Calculated properties

Yb3PbO (space group Pm-3m) by r2SCAN meta-GGA (remark: doubtful) -> lattice parameter a 4.789 Å [experimental value: a = 4.859 Å (diffraction)]